DFT results

Within DFT-r2SCAN, fcc metallic lead is found to have a lattice constant a of 4.994 Å. When Pb (Fm-3m) is measured, a = 4.95 Å (cF4, 298 K).

Within DFT (LDA), the rutile polymorph of TiO2 ((101) film strained 25% of the way to the lattice of SnO2, space group P21/c, the ideal rutile cell's axes) (remark: not checked against measurements; its symmetry isn't settled) is found to have a lattice constant a of 4.587 Å, a lattice constant b of 4.595 Å, a lattice constant c of 2.912 Å, a volume per formula unit of 30.68 Å³ and a largest deviation of a cell angle from 90° of 1.1 degrees.

MgAg2In [Fm-3m, #225] was studied in DFT-r2SCAN (remark: the lattice has imaginary phonons at 295 K in one or more functionals), where its lattice constant a equals 6.6918 Å.

Within DFT-HSE06, ZrO2 with niobium on 12.5% of its cation sites and charge-compensating vacancies on 3.12% of its cation sites, in the polar orthorhombic Pca2_1 phase (unstressed, disorder represented by a single Zr27Nb4O64 quasirandom cell) (remark: not checked against measurements) is found to have a lattice constant a of 5.275 Å, a lattice constant b of 5.033 Å and a lattice constant c of 5.075 Å.

wurtzite GaN with 4.17% Er on the cation sublattice (unstressed, disorder represented by a single Ga46Er2N48 quasirandom cell) was studied in DFT-PBEsol (remark: not checked against measurements), where its lattice constant a equals 3.206 Å and its lattice constant c equals 5.207 Å.

Within DFT (LDA), AlN in the zinc blende structure with zinc occupying 2.08% of the cation sites and oxygen 2.08% of the anion sites (unstressed, disorder represented by a single Al47ZnN47O quasirandom cell) (remark: not checked against measurements) is found to have a lattice constant a of 4.345 Å.

Within r2SCAN+rVV10, layered hexagonal (held flat) AlN with Hf on 4.17% of the cation sites and C on 4.17% of the anion sites (stress-free, one quasi-random Al46Hf2C2N46 cell) (remark: not checked against measurements) is found to have a lattice constant a of 3.312 Å and a lattice constant c of 4.188 Å.

AlN in the NaCl (B1) structure containing 8.33% zinc and 8.33% zirconium on the metal sites (unstressed, disorder represented by a single Al40Zn4Zr4N48 quasirandom cell) was studied in DFT (LDA) (remark: not checked against measurements), where its lattice constant a equals 4.099 Å.

Within DFT-PBEsol, Ge-doped layered hexagonal AlN with charge-compensating cation vacancies (Ge on 12.5%, vacancies on 4.17% of cation sites), layers held flat (unstressed, disorder represented by a single Al40Ge6N48 quasirandom cell) (remark: not checked against measurements) is found to have a lattice constant a of 3.300 Å and a lattice constant c of 4.191 Å.

LaPdCd [P-62m, #189] was studied in DFT-r2SCAN, where its lattice constant a equals 7.765 Å and its lattice constant c equals 4.123 Å.

anatase TiO2 with 1 Mg for Ti and 2 interstitial H in 8 formula units (lowest arrangement found, stress-free, space group P1, the ideal anatase cell's axes a ≤ b) was studied in DFT-PBEsol (remark: not checked against measurements), where its lattice constant a equals 3.757 Å, its lattice constant b equals 3.757 Å, its lattice constant c equals 9.685 Å, its volume per formula unit equals 34.17 Å³ and its largest deviation of a cell angle from 90° equals 0.3 degrees.

Within DFT-r2SCAN, Heusler Ni2HfAl [Fm-3m, #225] is found to have a lattice constant a of 6.042 Å. Experiment gives Ni2HfAl (Fm-3m) a = 6.08 Å.